Calculated properties

In the lab, NiAl (Pm-3m) shows a volume of 11.96 Å³/atom (diffraction). According to PBEsol, NiAl in Imma has a volume of 12 Å³ per atom.
According to r2SCAN+D3(BJ)-ATM, TiGeO4 in P2/c has a volume of 10 Å³ per atom.
According to SG4, NbMoRuPt in Ama2 has a density of states within about 0.2 eV of the Fermi level of 0.928 states/eV per atom.
At the r2SCAN level, HfCu3S4 in P-43m (on the lattice of HfAg3S4) shows a lowest optical phonon at the zone centre (negative if imaginary) of -97.14 cm⁻¹.
At the WC level, WMo5 in C2/m shows a density of states within about 0.2 eV of the Fermi level of 0.596 states/eV per atom.
According to WC, Ti2Au in I4/mmm has a density of states within about 0.2 eV of the Fermi level of 0.506 states/eV per atom and a mean Fermi velocity of 3.803 10⁵ m/s.
According to r2SCAN, MgGa2SeS2Te in P1 has a mean electron mass of 0.25 electron masses.
At the PET-MAD-S 1.6 (machine-learned potential) level, Cs2AuCl in Cmcm shows a lowest optical phonon at the zone centre (negative if imaginary) of 13.38 cm⁻¹.
According to AM05, PdNi2AuSn2 in Cmmm has a density of states within about 0.4 eV of the Fermi level of 0.587 states/eV per atom.
At the LDA level, PdAgC2 in P6_3/mmc shows a density of states within about 0.2 eV of the Fermi level of 0.498 states/eV per atom.
According to PBEsol, TaRh3 in P6_3/mmc (on the lattice of WRh3) has a lowest optical phonon at the zone centre (negative if imaginary) of 112.0 cm⁻¹.
According to PBEsol, Zn3SbI3 in Pm (remark: without LO-TO splitting) has a top optical phonon of 245 cm⁻¹.
According to r2SCAN, Nb2W3Co4 in P-3m1 has a density of 12.48 g/cm³, a mean distance to the nearest neighbour of 2.587 Å, a lattice constant a of 4.360 Å, a lattice constant c of 7.863 Å and a mean distance from the Co site to its 8 nearest neighbours of 2.652 Å.
At the r2SCAN level, V5Sn in Cmmm shows a lattice constant a of 4.346 Å, a lattice constant b of 12.48 Å, a lattice constant c of 3.196 Å, a density of 7.154 g/cm³ and a mean distance to the nearest neighbour of 2.551 Å.
According to optB88-vdW, ZnSiAs2 in R3m (+2% biaxial strain in the (11-20) plane) has a lowest optical phonon at the zone centre (negative if imaginary) of 56.87 cm⁻¹.
At the HSE06 level, CaZn3Ga in I4mm (on the lattice of SrZn3Ga) shows a density of states within about 0.2 eV of the Fermi level of 0.357 states/eV per atom.